Task: estimate the HSEsol result for Hf1 S4 Ti1 (space group P21212).
Answer: theoretical E_g 1.19 eV

Q: What does r²SCAN+D3(BJ) give for Mo1 N3 W2 (space group Cm)?
A: The density of electronic states g(E) within roughly 0.4 eV on either side of the Fermi level is 0.505 states/eV per atom.

Q: What does GGA-PBEsol give for Ti2RuAl (space group P4/mmm) (remark: without LO-TO splitting)?
A: The highest phonon wavenumber at q = 0 (without LO–TO splitting) is 321 cm^-1.

Q: What does PBE+D3(BJ) give for a freestanding sheet of Ga1 In1 Se2 (space group P-3m1) (2-layer-thick film)?
A: The valence band maximum below the vacuum level is 5.48 eV.

Task: estimate the r²SCAN+rVV10 result for Pt3Cd (space group Pm-3m) (remark: doubtful: it includes the strain energy of another functional's geometry).
Answer: formation energy per atom -0.22 eV/atom

Task: estimate the GGA-PBEsol result for MnFe5 (space group C2/m).
Answer: lattice parameter along the a axis 8.333 Å, unit-cell edge length b 3.936 Å, lattice parameter c 4.819 Å, mass per unit volume 8.586 g/cm³, average nearest-neighbour interatomic distance 2.406 Å and interaxial angle β in the conventional cell 125.1 °

Experimentally, TiSi2 (Fddd) has a work function of 4.53 eV (photoemission in ultrahigh vacuum).
Q: What does GGA-PBEsol give for the C54-TiSi2 (001) surface (4.3 Å thick layer)?
A: The vacuum work function is 4.05 eV.

Q: What does LDA give for cadmium at the gallium position (Cd(Ga)) in β-GaS (6.25% Cd-doped) (remark: doubtful: the moment doesn't fit the electron count, so bands are partly filled on this k-mesh)?
A: The net spin magnetic moment per cell is 0.539 Bohr magnetons and the highest spin moment of any atom is 0.097 Bohr magnetons.

Experimentally, AgI (wurtzite, P63mc) has a band gap of 2.8 eV (300 K).
Task: estimate the HSE06 result for tetragonal AgI.
Answer: theoretical minimum direct band gap 2.260 eV

Task: estimate the r²SCAN result for iodine at the sulfur position (I(S)) (next to 4 Cd) in Cd3 Hg2 S3 Se2 (space group R3m) (sublattice concentration 1/12).
Answer: substitution energy E_sub 0.91 eV

Task: estimate the GGA-PBEsol result for the rutile-type MnF2 (001) surface (9.9 Å thick layer) (remark: not the ground state).
Answer: average nearest-neighbour interatomic distance 2.022 Å, separation of the film's two opposite outermost atomic planes 8.141 Å and minimum atomic pair distance r_min 1.920 Å

Experimentally, TiO2 (P21/c) has a volume of 8.68 Å³/atom (diffraction).
Task: estimate the GGA-PBEsol result for baddeleyite TiO2.
Answer: volume per atom 9.6 Å³/atom

Measurements on undoped GaP (zincblende, F-43m) find a band gap of 2.25 eV (300 K).
Task: estimate the revTPSS result for silicon at the gallium position (Si(Ga)) in zinc-blende GaP (space group F-43m) (12.5% Si-doped).
Answer: theoretical largest energy gap near the Fermi level 1.259 eV and theoretical E_LUMO − E_HOMO 0.000 eV

Q: What does GGA-PBEsol give for selenium at the sulfur position (Se(S)) in O3 S1 Sr1 (space group P21/m) (sublattice concentration 1/6)?
A: The theoretical largest energy gap near the Fermi level is 4.051 eV and the theoretical E_LUMO − E_HOMO is 4.051 eV.

Task: estimate the GGA-PBEsol result for L12 Pd3Sn.
Answer: theoretical E_g 0.00 eV

Task: estimate the GGA-PBE result for δ-MoN (space group P63mc).
Answer: density of electronic states g(E) within roughly 0.4 eV on either side of the Fermi level 0.408 states/eV per atom